BaAl₂TiO₆ (P4/mmm)
functional: LDA
calculated VBM–CBM gap: 0.41 eV

BiSbSe₃ (P2₁/m)
functional: PBEsol0
calculated VBM–CBM gap: 0.91 eV

Cu₇Al₂Ga₂ (P6̄m2)
functional: PBEsol
calculated VBM–CBM gap: 0.00 eV

SnGeC14 (P-4m2), -0.5% biaxial strain in the (001) plane
functional: HSE06
calculated VBM–CBM gap: 2.66 eV

Zn₈S₃Se₃Te₂ (P3m1)
functional: PBE+D3
calculated VBM–CBM gap: 0.35 eV

KLaSn₂O₆ (Amm2), at 4 GPa
functional: PBE0
calculated VBM–CBM gap: 3.71 eV

calcite-type scandium borate (R3̄c), +1.2% shear strain between [0001] and [1-100]
functional: HSEsol
calculated VBM–CBM gap: 6.29 eV

MgSnPbBr₆ (P312), at 8 GPa
functional: rVV10
calculated VBM–CBM gap: 1.46 eV

Sr₂YInSe₅ (Cmc2₁)
functional: HSE06@PBE
calculated VBM–CBM gap: 2.17 eV

BaTeSe (Fmmm)
functional: GW (G0W0 from PBE)
calculated VBM–CBM gap: 1.15 eV

MgCdZnO₃ (P1), Cm order with 56% unlike pairs
functional: PBEsol
calculated VBM–CBM gap: 0.79 eV

Na2SnWO6 (R-3), +1.5% biaxial strain in the (0001) plane
functional: HSE06@PBE
calculated VBM–CBM gap: 4.57 eV

Sc₂InGaO₆ (P3̄m1), +1.6% biaxial strain in the (0001) plane, other dimensions held
functional: rev-vdW-DF2
calculated VBM–CBM gap: 1.94 eV

HfZrVN₃ (P3m1), +2.25% shear strain between [11-20] and [0001]
functional: PBE
remark: doubtful
calculated VBM–CBM gap: 0.00 eV

WMoS4 (P-6m2)
functional: LDA
calculated VBM–CBM gap: 0.74 eV
observed: WMoS4 (alloy, P63/mmc): band gap 1.4 eV (photoluminescence at ambient conditions)

ordered Ge₀.₂₅Si₀.₇₅C (P3m1), +1.5% uniaxial strain along [0001], other dimensions held
functional: HSE06@PBE
calculated VBM–CBM gap: 2.84 eV